Task: estimate the BEEF-vdW result for Pt3TiTeSe7 (Cm) (-0.8% biaxial strain in the (001) plane) (remark: doubtful: it relaxed to a cell whose proportions differ from the given one's by over 8%).
Answer: volume 25 Å³/atom

Task: estimate the SevenNet-l3i5 (machine-learned potential) result for MgSrS2O8 (R-3).
Answer: volume 12 Å³/atom

Task: estimate the r2SCAN+rVV10 result for YCo2Ge2 (yttrium cobalt germanide) (I4/mmm).
Answer: volume 15 Å³/atom

Task: estimate the BEEF-vdW result for CCl3F3Si (C2/m) (at a pressure of 3 GPa).
Answer: volume 19 Å³/atom
When CCl3F3Si (C2/m) at ambient pressure is measured, the volume is 21.24 Å³/atom (diffraction).